DFT results

rhombohedral FeYF6 (#148) was studied in r2SCAN+U, where its calculated E_g^dir equals 4.25 eV.
hexagonal AgBaSb (#194) was studied in HSEsol, where its calculated E_g^dir equals 1.04 eV, its ρ equals 6.63 g/cm3 and its formation energy with respect to competing phases equals -133 meV per atom.
Within HSE06, orthorhombic Lu2CsF7 (#65) is found to have a calculated E_g^dir of 8.73 eV and a ρ of 5.95 g/cm3.
BPS4 (I222) was studied in HSE06, where its calculated E_g^dir equals 3.27 eV. Experimentally, BPS4 (alloy, Ibam) has a band gap of 3.3 eV (UV-vis-NIR spectroscopy).
Within r2SCAN+rVV10, tetragonal NH4Br2 (#107) is found to have a calculated E_g^dir of 1.34 eV.
Mn3FeSe5 (P1) was studied in HSE06, where its calculated E_g^dir equals 0.28 eV and its ρ equals 4.43 g/cm3.
trigonal PdK2C2 (#164) was studied in HSE06, where its calculated E_g^dir equals 2.31 eV. Measurements on it find a smallest direct gap of 2.55 eV (powder, diffuse reflectance).
monoclinic NbLi2H7 (#11) was studied in r²SCAN, where its calculated E_g^dir equals 2.77 eV.